First-principles data

Sc4CdCu2Zn (space group R-3m, No. 166), -1.5% biaxial strain parallel to (0001); r²SCAN+D3(BJ)-ATM; cell volume per atom: 17.9 Å³ per atom
CoPt3Ni2Si3 (space group Imm2, No. 44); MACE-MPA-0 (machine-learned potential); cell volume per atom: 13.6 Å³ per atom
MgCoPd2B (space group P4/mmm, No. 123); HSE06 hybrid DFT; cell volume per atom: 13.0 Å³ per atom
BaMgAsH (space group P4/nmm, No. 129); WC; cell volume per atom: 22.3 Å³ per atom
NiCdF6 (space group R-3, No. 148); r2SCAN meta-GGA; cell volume per atom: 12.2 Å³ per atom
ordered Si0.5Ge0.25Sn0.25 (space group P2/m, No. 10), +1% biaxial strain parallel to (010); GFN1-xTB (tight binding); cell volume per atom: 24.9 Å³ per atom
Au4Ag3CdIn (space group P-1, No. 2), 100% unlike-species pairs, P-1 ordering; PET-OMat-S (machine-learned potential); cell volume per atom: 18.6 Å³ per atom
Co2Ni3Pt5Cu6 (space group P1, No. 1), 41% unlike-species pairs, P1 ordering; EAM (force field); cell volume per atom: 12.4 Å³ per atom
CaPtN (space group P4_2/mmc, No. 131); r²SCAN-L; cell volume per atom: 16.9 Å³ per atom
NaAuSe (space group Cmme, No. 67); r2SCAN meta-GGA; cell volume per atom: 26.4 Å³ per atom
Pb2Cd2S3Te (space group R3m, No. 160); GGA-PBEsol; cell volume per atom: 30.8 Å³ per atom
MoB3 (space group R-3m, No. 166); r2SCAN meta-GGA; cell volume per atom: 8.5 Å³ per atom
LiCe2RuO6 (space group C2/m, No. 12); SevenNet-l3i5 (machine-learned potential); cell volume per atom: 12.1 Å³ per atom
GaBr2 (space group C2/m, No. 12), 6 GPa; rev-vdW-DF2; cell volume per atom: 25.9 Å³ per atom
Ru4NiCu3Al8 (space group Amm2, No. 38), +0.5% biaxial strain parallel to (010); r2SCAN meta-GGA; cell volume per atom: 13.1 Å³ per atom
BaMg2Si2O7 (space group C2/c, No. 15), +1.5% biaxial strain parallel to (001); HSE06 hybrid DFT; cell volume per atom: 13.6 Å³ per atom [experimental value: unstrained BaMg2Si2O7 (C2/c): volume 13.19 Å³/atom (diffraction)]
Ta2Co2AlAs (space group Pmn2_1, No. 31); HSE06 hybrid DFT; cell volume per atom: 15.0 Å³ per atom
TaZrSe2 (space group P6_3/mmc, No. 194); BEEF-vdW; cell volume per atom: 22.0 Å³ per atom
Sn3Bi2Se3Te3 (space group C2/m, No. 12), +2% biaxial strain parallel to (010); MACE-MPA-0 (machine-learned potential); cell volume per atom: 32.8 Å³ per atom
Na3CrH6 (space group C2/m), -0.5% biaxial strain in the (001) plane; r2SCAN meta-GGA; cell volume per atom: 11.0 Å³ per atom
36H-SiC; PBEsol+D3(BJ); cell volume per atom: 10.2 Å³ per atom [experimental value: volume 10.33 Å³/atom (diffraction)]
LiAl2TaO6 (space group R-3, No. 148); BEEF-vdW; cell volume per atom: 10.5 Å³ per atom
Mn7Pd9 (space group I4/mmm); HSE06 hybrid DFT; cell volume per atom: 15.3 Å³ per atom
Pb7SSe4Te2 (space group R-3m, No. 166), under uniaxial strain of +1.6% in the [11-20] direction; r2SCAN meta-GGA; cell volume per atom: 30.7 Å³ per atom
Hf2ZrTiN4 (space group C2/m), -3% biaxial strain in the (100) plane; GGA-PBEsol; cell volume per atom: 10.6 Å³ per atom
wolframite InTaO4 (space group P2/c, No. 13); MACE-MPA-0 (machine-learned potential); cell volume per atom: 12.5 Å³ per atom [experimental value: volume 11.98 Å³/atom (diffraction)]
Y4InGaN2 (space group P-6m2); r2SCAN meta-GGA; cell volume per atom: 20.5 Å³ per atom
Ti2Nb3Ru5 (space group P4/mmm, No. 123), 10 GPa; r2SCAN meta-GGA; cell volume per atom: 14.6 Å³ per atom
MoSe2 (space group C2/m, No. 12), +1.5% biaxial strain parallel to (100); vdW-DF2; cell volume per atom: 24.1 Å³ per atom
perovskite KMgF3; TPSS; cell volume per atom: 13.0 Å³ per atom [experimental value: volume 12.67 Å³/atom (diffraction)]
C24H18N6 (space group P-1, No. 2), 0.5 GPa; PET-OMAD-S+D3(BJ) (machine-learned potential); cell volume per atom: 9.2 Å³ per atom [experimental value: C24H18N6 (P-1) at ambient pressure: volume 10.20 Å³/atom (298 K, diffraction)]
ZrNi4Sb (space group F-43m, No. 216), +2.4% biaxial strain parallel to (001); GGA-PBEsol; cell volume per atom: 13.6 Å³ per atom